First-principles data

- fcc Yb in Fm-3m, (001) surface, 5.4 Å film: PBEsol (remark: doubtful: the gap is so narrow that the bands may be crossed or inverted) computed minimum direct band gap 0.374 eV
- (11$\bar{2}$0) ZnCdS$_{2}$ surface in P3m1, 6.0 Å thick film: HSE06@PBE computed minimum direct band gap 3.201 eV
- InS in P$\bar{6}$m2, two-dimensional structure, thickness of 2 layers: PBE0@PBE computed minimum direct band gap 2.829 eV [expt.: bulk InS (Pnnm): smallest direct gap 2.45 eV (single crystal, 290 K, electroreflectance)]
- (001) scheelite NbLaO$_{4}$ surface, 5.9 Å thick film: PBE computed minimum direct band gap 4.192 eV [expt.: NbLaO4 (C2/c): optical gap 4.35 eV (from a fit that allows for excitons, at an unstated temperature, by diffuse reflectance, on a powder)]
- (110) zinc-blende GaAs surface in F$\bar{4}$3m, 8.1 Å thick film: HSE06@PBE computed minimum direct band gap 1.701 eV [expt.: bulk GaAs (F-43m): band gap 1.4 eV (300 K)]
- P-AuBr, two-dimensional structure, 1L: PBE0@PBE computed minimum direct band gap 3.669 eV
- (001) InScN$_{2}$ surface in I4$_{1}$/amd, 6.8 Å thick film: PBEsol (remark: doubtful: the gap is so narrow that the bands may be crossed or inverted) computed minimum direct band gap 0.692 eV
- CuPt-ordered AlInP$_{2}$ in R3m: HSE03 computed minimum direct band gap 2.279 eV [expt.: Al0.5In0.5P (alloy, F-43m): smallest direct gap 2.69 eV (film, 5 K)]
- hexagonal GaP: PBE0@PBE computed minimum direct band gap 2.695 eV [expt.: GaP (P63mc): band gap 2.19 eV (nanostructure, film, 10 K, photoluminescence excitation)]
- (111) cubic Rb$_{2}$Se surface, 4.6 Å thick film: HSE06@PBE computed minimum direct band gap 2.686 eV
- (10$\bar{1}$0) 4H-SiC surface in P6$_{3}$mc, film thickness: 10.7 Å, termination: H: PBE computed minimum direct band gap 2.568 eV [expt.: bulk SiC (cubic, F-43m): smallest direct gap 6.0 eV (300 K)]
- Mg2CdZnO4 in R3m, (11-20) surface, 7.8 Å film: PBE+D3(BJ) computed minimum direct band gap 1.357 eV
- SnGeSb$_{4}$Se$_{8}$ in Cm, two-dimensional structure, 1L: HSE06@PBE (remark: doubtful: the step to a band edge, which was taken from another method's bands, may not hold here) computed minimum direct band gap 0.484 eV
- SnSSe in P3m1: HSEsol computed minimum direct band gap 1.536 eV
- (110) zinc-blende GaSb surface in F$\bar{4}$3m, 13.0 Å thick film: PBE computed minimum direct band gap 0.812 eV [expt.: bulk GaSb (sphalerite, F-43m): band gap 0.7 eV]
- (110) Rb$_{2}$ClBr surface in P4/mmm, 14.5 Å thick film: PBE0@PBE computed minimum direct band gap 5.787 eV
- InAl$_{5}$Sb$_{6}$ in P31m: LDA computed minimum direct band gap 0.836 eV
- CdZnCl4 in C2/m, sheet, 1 layer: HSE06@PBE computed minimum direct band gap 5.434 eV
- SnGeS2Se2 in Pm, sheet, 2 layers: LDA computed minimum direct band gap 0.270 eV
- (11$\bar{2}$0) SnCdPAs surface in R3m, 8.5 Å thick film: optB88-vdW computed minimum direct band gap 0.308 eV
- gamma-InSe: LDA computed minimum direct band gap 0.176 eV [expt.: smallest direct gap 1.35 eV (rhombohedral)]
- HfSSe in C2/m: PBE computed minimum direct band gap 0.567 eV
- HfO2 in Pca21, (010) surface, 15.0 Å film: HSE06@PBE computed minimum direct band gap 5.455 eV [expt.: bulk HfO2 (monoclinic, P21/c): smallest direct gap 5.61 eV (powder, 300 K, diffuse reflectance)]
- BiSb$_{3}$S$_{3}$Te$_{3}$ in Cm, two-dimensional structure, thickness of 2 layers: PBEsol+D3(BJ) computed minimum direct band gap 0.348 eV
- (110) SnGe surface in F$\bar{4}$3m, film thickness: 6.6 Å, termination: H: PBE computed minimum direct band gap 0.986 eV
- (11$\bar{2}$0) alpha-GeTe surface, 12.7 Å thick film: LDA computed minimum direct band gap 0.686 eV
- Ga$_{2}$SeS in P$\bar{3}$m1, two-dimensional structure, thickness of 3 layers: PBEsol+D3(BJ) computed minimum direct band gap 1.705 eV
- (110) AlSb surface in F$\bar{4}$3m, 17.6 Å thick film: HSE06 computed minimum direct band gap 1.907 eV [expt.: bulk AlSb (zincblende, F-43m): smallest direct gap 2.32 eV (77 K, optical)]
- (010) Al$_{2}$In$_{3}$As$_{4}$Sb surface in Cm, 4.3 Å thick film: HSE06+D3(BJ) computed minimum direct band gap 2.363 eV
- Ga3As2Sb in Imm2, (100) surface, 8.3 Å film: PBE+rVV10L computed minimum direct band gap 0.988 eV
- (010) Al$_{2}$PAs surface in Cm, 4.0 Å thick film: HSE06+D4 computed minimum direct band gap 2.930 eV
- (11$\bar{2}$0) CdMgTe$_{2}$ surface in P3m1, 6.9 Å thick film: PBE0@PBE computed minimum direct band gap 3.641 eV